First-principles data

| compound | symmetry | system | functional | result | experiment |
|---|---|---|---|---|---|
| GaAlNSb | Cc | (010) surface, 7.5 Å film | optB88-vdW | IP 4.6 eV | - |
| Bi8PdZnRh2 | I4/mmm, no. 139 | - | DFT-PBEsol | formation enthalpy -0.2 eV/atom | - |
| Ti2PS2 | R-3m, no. 166 | Hf substituting for Ti, 1 in 14 | DFT-r2SCAN | electronic DOS in a window of about ±0.4 eV centered on the Fermi energy 0.417 states/eV per atom | - |
| U2N3 (uranium sesquinitride) | P-3m1, no. 164 | - | PET-OMat-S (machine-learned potential) | atomic volume 14 Å^3/atom | volume = 13.82 Å³/atom (diffraction) |